According to r2SCAN+U+rVV10, RbNiCl3 [P63/mmc] has a largest atomic moment of 1.67 μB, a magnetisation of 0.00 T and a lead of parallel spins over the best other order of -7 meV per magnetic atom. In experiments on it, the ordered moment is 1.3 μB (for Ni, at a low temperature, by neutron scattering).

At the r²SCAN level, Y2Fe6Co9Ni2 [R-3m] shows a largest atomic moment of 2.86 μB, a magnetisation of 1.50 T, a size of the spin polarisation at Fermi level of 64 % and a lead of parallel spins over the best other order of 163.4 meV per magnetic atom.

According to r²SCAN, AgRuF7 [C2/m] has a largest atomic moment of 1.54 μB, a magnetisation of 0.00 T and a lead of parallel spins over the best other order of -5 meV per magnetic atom.

At the r2SCAN+rVV10 level, V3Ni4Sb4 [P-43m] shows a largest atomic moment of 1.61 μB, a size of the spin polarisation at Fermi level of 57 % and a lead of parallel spins over the best other order of -11 meV per magnetic atom.

According to r²SCAN, ThVS3 [Pnma] has a largest atomic moment of 2.20 μB, a magnetisation of 0.00 T and a lead of parallel spins over the best other order of -24 meV per magnetic atom.

At the r2SCAN+U level, FeO [P21/c] shows a largest atomic moment of 3.30 μB, a magnetisation of 0.00 T and a lead of parallel spins over the best other order of -81.6 meV per magnetic atom. As measured, FeO (Fm-3m) has an ordered moment of 4.03 μB (for Fe, for the composition Fe₀.₉₉O, at 8 K, by neutron diffraction, on a powder).

According to r2SCAN+U, KCrVF6 [Cmc21] has a largest atomic moment of 2.35 μB, a magnetisation of 0.00 T and a lead of parallel spins over the best other order of -71 meV per magnetic atom.

At the r²SCAN level, CeMgIrIn3 [Cmcm] shows a largest atomic moment of 1.00 μB and a size of the spin polarisation at Fermi level of 0.0 %.

According to r²SCAN, Sr3Mn4Ni2P6 [I4/mmm] has a largest atomic moment of 3.60 μB, a magnetisation of 0.00 T, a size of the spin polarisation at Fermi level of 0.0 % and a lead of parallel spins over the best other order of -468 meV per magnetic atom.

At the r2SCAN+U level, Ba2LuFe3O8 [P4/mmm] shows a largest atomic moment of 3.84 μB, a magnetisation of 0.00 T and a lead of parallel spins over the best other order of -254.6 meV per magnetic atom.

According to r²SCAN, Hf2Ti3Nb3Ge2 [I-4m2] has a largest atomic moment of 0.14 μB, a magnetisation of 0.02 T, a size of the spin polarisation at Fermi level of 7 % and a lead of parallel spins over the best other order of 2 meV per magnetic atom.

According to r2SCAN+U, PbFeF6 [R-3] has a largest atomic moment of 4.02 μB, a magnetisation of 0.39 T, a size of the spin polarisation at Fermi level of 39 % and a lead of parallel spins over the best other order of 82 meV per magnetic atom.